Calculated properties

CoI₃ (space group C2/m, no. 12) (+1.6% [010] uniaxial strain) was studied in DFT-HSE06, where its computed band gap equals 1.59 eV.
Within DFT-HSE06, Mg2RuH6 (space group Fm-3m) (at 3 GPa) is found to have a computed band gap of 4.60 eV.
C₆H₁₈AlCl₃N₂ (space group Pnma, no. 62) was studied in B1WC, where its computed band gap equals 7.31 eV.
CaCl₄I₂RbV (space group C2, no. 5) (ferromagnetically ordered) was studied in DFT-PBEsol (remark: doubtful: the gap is so narrow that the bands may be crossed or inverted), where its computed band gap equals 0.04 eV.
RbSeO2F (space group P21/m) (+0.8% biaxial strain in the (001) plane) was studied in WC, where its computed band gap equals 3.64 eV.
Ag₂CrFS₂ (space group P3̄m1, no. 164) (parallel (FM) spin order) was studied in M06-SX, where its computed band gap equals 1.54 eV.
AlB3N3As (space group Pm) was studied in DFT-HSE06, where its computed band gap equals 0.00 eV.
Within HISS+SOC, LiLu₂NbO₆ (space group P2₁/c, no. 14) (under biaxial strain of +1.6% in the (010) plane, other dimensions fixed) is found to have a computed band gap of 5.95 eV.
RuScZn₅ (space group P4/mmm, no. 123) was studied in MS-PBEl, where its computed band gap equals 0.00 eV.
Within r2SCANh, As₄Ca₃P₂Sr₃ (space group P6̄2m, no. 189) is found to have a computed band gap of 0.90 eV.
In the lab, MgSiAs2 (I-42d) shows a band gap of 1.83 eV. Within QSGW, chalcopyrite magnesium silicon arsenide is found to have a computed band gap of 1.98 eV.
Ag₂CdSe₃SiTe (space group Cm, no. 8) was studied in DFT-HSE06, where its computed band gap equals 1.21 eV.
AgBi₂Cu₄Ni₅ (space group Cm, no. 8) (lattice parameters set to Ni₅AgCu₄Sn₂ values) was studied in DFT-HSE06, where its computed band gap equals 0.00 eV.
CsNa₂Se₄Ta (space group I4̄2m, no. 121) (lattice parameters set to CsNa₂VSe₄ values) was studied in DFT (LDA), where its computed band gap equals 1.90 eV.
C₁₈H₄I₄N₄S₄ (space group P1̄, no. 2) (at 2 gigapascals) was studied in HSE06+D3, where its computed band gap equals 2.07 eV.
Ba₂CuInO₃S (space group P4/nmm, no. 129) ([110]–[001] shear strain: +4.5%) was studied in MN15 (remark: doubtful: the cells may differ in a second way, such as a distortion that only some of them made, so their differences needn't come from the stated change), where its computed band gap equals 3.37 eV.
CoSiSm (space group P4/nmm, no. 129) was studied in PBEsol+DMFT (remark: 4f levels left out), where its computed band gap equals 0.00 eV.
Within DFT-PBEsol, Mg₄Sn₃ (space group Immm, no. 71) is found to have a computed band gap of 0.00 eV.
When Cd2FN (alloy, Fm-3m) is measured, the optical gap is 2.48 eV (298 K, UV-vis diffuse reflectance). Within DFT-PBEsol, Cd₂FN (space group Fd3̄m, no. 227) is found to have a computed band gap of 0.00 eV.
When unstrained SnTe (Fm-3m) is measured, the band gap is 0.18 eV. Within DFT-HSE06, rock-salt tin telluride (space group Fm3̄m, no. 225) (+0.5% [111] uniaxial strain) is found to have a computed band gap of 0.28 eV.
Within DFT-HSE06, Ag3NbSe2Te2 (space group Fmm2) (on the lattice of K3NbSe2Te2) is found to have a computed band gap of 1.95 eV.
In the lab, Li3Bi (Fm-3m) shows a band gap of 0.7 eV (thermal gap). Within DFT-PBEsol, Li3Bi (space group P63/mmc) is found to have a computed band gap of 0.35 eV.
Within DFT-HSE06, AlGa₃PSb₃ (space group R3m, no. 160) (biaxially strained by -0.5% in the (0001) plane) is found to have a computed band gap of 0.00 eV.
In experiments on CuInS2 (chalcopyrite, I-42d) at ambient pressure, the band gap is 1.53 eV. Within DFT-HSE06, chalcopyrite copper indium sulfide (space group I4̄2d, no. 122) (at 4.5 gigapascals) is found to have a computed band gap of 1.48 eV.
Cd₄Pb₆S₅Se₄Te (space group Pm, no. 6) (-4.5% [100] uniaxial strain) was studied in LC-ωPBE (remark: doubtful: the step to a band edge, which was taken from another method's bands, may not hold here), where its computed band gap equals 4.65 eV.
In experiments on unstrained GeHf2 (I4/mcm), the band gap is 0 eV (metallic, no gap). Within DFT-HSE06, GeHf₂ (space group I4/mcm, no. 140) (biaxially strained by -1.6% in the (110) plane) is found to have a computed band gap of 0.00 eV.
Cu4BeZnGe2Se6Te2 (space group Pm) was studied in DFT-HSE06, where its computed band gap equals 0.48 eV.
PbTiGeO5 (space group C2/c) (on the lattice of CaTiGeO5) was studied in AM05+U, where its computed band gap equals 2.12 eV.
SrCa4Ag5 (space group P4/mmm) (+1% biaxial strain in the (001) plane) was studied in DFT-HSE06, where its computed band gap equals 0.00 eV.
Within DFT-HSE06, Hf3W2Se9Te (space group P3m1) is found to have a computed band gap of 0.00 eV.
Within GW (G0W0 from r2SCAN), AsS₂ (space group C2/m, no. 12) (-1% [010] uniaxial strain) is found to have a computed band gap of 1.66 eV.
Within LAK, Ag₄CdLa₅ (space group P4/mmm, no. 123) is found to have a computed band gap of 0.00 eV.